DFT-r2SCAN predicts that F3O2Tc2 (C2/c, no. 15) has a volume of 11.6 Å^3/atom.
DFT-r2SCAN predicts that NaCm(SeO4)2 (P-1) has a Cm 6d orbital occupancy per atom of 1.1, a center of gravity of occupied Cm 6d states relative to the valence band edge Ev of -3.56 eV, a Cm 5f orbital occupancy per atom of 7.1, a center of gravity of occupied Cm 5f states relative to the valence band edge Ev of -0.53 eV, a 4p-projected electron count per Se site in the occupied bands of 1.4 and a Se 4p-band center vs. VBM (occupied states) of -5.63 eV.
DFT-r2SCAN predicts that intermetallic Ba4Au3Sn (Pmm2, no. 25) has a stiffness matrix element C44 of 14.5 GPa, a stiffness matrix element C55 of 12.2 GPa and a stiffness matrix element C66 of 16.4 GPa.
r²SCAN+rVV10 gives the sodium lithium tin arsenide NaLiSnAs2 (C2/m, no. 12) a volume of 24.7 Å^3/atom.
DFT-r2SCAN predicts that CaPt3Si (I4mm) has a 5d-projected electron count per Pt site in the occupied bands of 9.1, a Pt 5d-band center vs. EF (occupied states) of -3.71 eV, a 3p-projected electron count per Si site in the occupied bands of 2.9 and a Si 3p-band center vs. EF (occupied states) of -4.75 eV.
r²SCAN shifted to the HSE06 gap gives Ba5Cl6O4Si (C2/c, no. 15) a photon energy hν at the 1 per micron onset of direct absorption of 6.59 eV, a computed absorption edge offset above Eg of 0.37 eV, a photon energy hν at the 10 per micron onset of direct absorption of 7.10 eV, a direct-transition absorption coefficient α(589 nm) of 0.00 per μm and a η_max of an ideal 0.5 μm thick solar cell (direct transitions only) of 0.0 %.
r²SCAN+rVV10 predicts that Tl4PbTe3 (I4/mcm) has a volume of 32.3 Å^3/atom. When it is measured, the volume is 31.96 Å³/atom (diffraction).
DFT-HSE06 gives RbAcGeO4 (P21/m) a computed smallest direct band-gap energy Eg,dir of 5.18 eV, a computed energy gap including spin-orbit interaction of 5.16 eV and a computed direct band gap with SOC of 5.16 eV.